Computed values

LDA (VWN) predicts that B₂Sc (No. 191) (constrained to the YB₂ lattice) has a mean density of states in a window of roughly ±0.2 eV centred on E_F of 0.376 states/eV per atom and a ⟨v_F⟩ of 5.418 10⁵ m/s. DFT-PBE gives HfTa3C4 (P4/mmm) a mean density of states in a window of roughly ±0.2 eV centred on E_F of 0.308 states/eV per atom. DFT-PBEsol predicts that C₂MoTa₂V (No. 156) has a mean density of states in a window of roughly ±0.2 eV centred on E_F of 0.411 states/eV per atom, a G_Hill of 133.5 GPa, an E_Hill of 342.5 GPa, an elastic stiffness c11 of 484.1 GPa, an elastic stiffness c12 of 163.2 GPa and an elastic stiffness c13 of 147.1 GPa. DFT-PBE predicts that face-centered tetragonal In has a mean density of states in a window of roughly ±0.2 eV centred on E_F of 0.470 states/eV per atom, a ⟨v_F⟩ of 14.32 10⁵ m/s, an orientationally averaged unscreened plasma frequency of 10.04 eV, an ω_p (basal plane) of 10.13 eV, an intraband plasma energy for polarisation parallel to the c axis of 9.857 eV and a ⟨ρλ⟩ (orientational average) of 7.509 10⁻¹⁶ Ω m². Measurements on it find a plasma energy of 10.9 eV (unrestricted Drude plus two-Lorentz fit). DFT (r2SCAN) gives body-centered cubic Mo (under +1.5% shear between [110] and [001]) a mean density of states in a window of roughly ±0.2 eV centred on E_F of 0.562 states/eV per atom, a ⟨v_F⟩ of 8.415 10⁵ m/s, an orientationally averaged unscreened plasma frequency of 8.719 eV, a ⟨ρλ⟩ (orientational average) of 6.170 10⁻¹⁶ Ω m², an E(ε) − E(0) of 1.235 meV per atom and a shear stress component of 1.572 GPa. As measured, Mo (Im-3m) has a product of resistivity and mean free path of 7.7 10⁻¹⁶ Ω m² (film, 295 K, by Fuchs' model, Fuchs-Sondheimer fit of resistivity against thickness). As measured, unstrained Mo (Im-3m) has a plasma energy of 7.2 eV (295 K, Drude fit). DFT-PBE predicts that Al₂C₂Sn (No. 164) has a mean density of states in a window of roughly ±0.2 eV centred on E_F of 0.243 states/eV per atom. PW91 predicts that B2 YZn (No. 221) has a mean density of states in a window of roughly ±0.2 eV centred on E_F of 1.140 states/eV per atom, a ⟨v_F⟩ of 2.923 10⁵ m/s, an orientationally averaged unscreened plasma frequency of 4.149 eV and a ⟨ρλ⟩ (orientational average) of 10.22 10⁻¹⁶ Ω m². DFT-PBE predicts that C₂Hf₂NZr (No. 156) has a mean density of states in a window of roughly ±0.2 eV centred on E_F of 0.167 states/eV per atom. GFN1-xTB (tight binding) gives β-tin Ge (I41/amd) a mean density of states in a window of roughly ±0.2 eV centred on E_F of 0.402 states/eV per atom, a ⟨v_F⟩ of 12.62 10⁵ m/s and a relative energy ΔE vs. the lonsdaleite-type polymorph of 450.6 meV per atom. PW91 gives NTiW (No. 109) a mean density of states in a window of roughly ±0.2 eV centred on E_F of 0.567 states/eV per atom. DFT (r2SCAN) predicts that As₂NaTa (No. 166) has a mean density of states in a window of roughly ±0.2 eV centred on E_F of 0.288 states/eV per atom and a ⟨v_F⟩ of 5.671 10⁵ m/s. PW91 predicts that C₂NbW (No. 25) (constrained to the WVC₂ lattice) has a mean density of states in a window of roughly ±0.2 eV centred on E_F of 0.522 states/eV per atom and a ⟨v_F⟩ of 4.181 10⁵ m/s. optB88-vdW gives B2 MoTa a mean density of states in a window of roughly ±0.2 eV centred on E_F of 0.601 states/eV per atom. DFT-PBEsol gives Mo₂NbW (No. 225) a mean density of states in a window of roughly ±0.2 eV centred on E_F of 0.489 states/eV per atom, a ⟨v_F⟩ of 6.960 10⁵ m/s, a G_Hill of 120.9 GPa, an E_Hill of 315.6 GPa, an elastic stiffness c11 of 481.4 GPa and an elastic stiffness c12 of 163.2 GPa. DFT-PBE gives Cu3Au-type Pt₃Sn (P = 8 GPa) a mean density of states in a window of roughly ±0.2 eV centred on E_F of 0.294 states/eV per atom and a ⟨v_F⟩ of 3.089 10⁵ m/s. DFT (LDA) predicts that MgPdBi (F-43m) (on the lattice of MgNiBi) has a mean density of states in a window of roughly ±0.2 eV centred on E_F of 0.350 states/eV per atom and a ⟨v_F⟩ of 9.166 10⁵ m/s. DFT (r2SCAN) predicts that CMoV (No. 156) has a mean density of states in a window of roughly ±0.2 eV centred on E_F of 0.471 states/eV per atom, a ⟨v_F⟩ of 4.852 10⁵ m/s, a G_Hill of 155.2 GPa, an E_Hill of 388.4 GPa, an elastic stiffness c11 of 512.2 GPa and an elastic stiffness c12 of 120.3 GPa. DFT-PBEsol predicts that Au₂CuIn (No. 187) has a mean density of states in a window of roughly ±0.2 eV centred on E_F of 0.252 states/eV per atom, a G_Hill of 17.62 GPa, an E_Hill of 50.41 GPa, an elastic stiffness c11 of 138.6 GPa, an elastic stiffness c12 of 118.5 GPa and an elastic stiffness c13 of 104.7 GPa. DFT-PBEsol gives cubic Laves phase Rh₂Sr a mean density of states in a window of roughly ±0.2 eV centred on E_F of 1.138 states/eV per atom, a G_Hill of 44.90 GPa, an E_Hill of 120.3 GPa, an elastic stiffness c11 of 175.7 GPa, an elastic stiffness c12 of 99.37 GPa and an elastic stiffness c44 of 50.04 GPa. DFT (r2SCAN) predicts that AuSnY (No. 186) (constrained to the YAuGe lattice) has a mean density of states in a window of roughly ±0.2 eV centred on E_F of 0.124 states/eV per atom. DFT (r2SCAN) gives C₂TaTi (No. 123) a mean density of states in a window of roughly ±0.2 eV centred on E_F of 0.281 states/eV per atom and a ⟨v_F⟩ of 7.198 10⁵ m/s. DFT (LDA) gives CoGe₂Ni (No. 123) a mean density of states in a window of roughly ±0.2 eV centred on E_F of 0.733 states/eV per atom, a ⟨v_F⟩ of 3.733 10⁵ m/s, a spin polarization around the Fermi energy of -17.61 % and a largest local magnetic moment (spin contribution) of 0.169 μ_B. DFT-PBEsol gives CaNi₂P₂ (No. 139) a mean density of states in a window of roughly ±0.2 eV centred on E_F of 0.425 states/eV per atom, an orientationally averaged unscreened plasma frequency of 4.716 eV, an ω_p (basal plane) of 4.339 eV, an intraband plasma energy for polarisation parallel to the c axis of 5.393 eV, a ⟨ρλ⟩ (orientational average) of 11.94 10⁻¹⁶ Ω m² and an ab-plane ρ × λ of 13.51 10⁻¹⁶ Ω m². DFT-PBE gives Mo₂W₃ (No. 139) a mean density of states in a window of roughly ±0.2 eV centred on E_F of 0.504 states/eV per atom.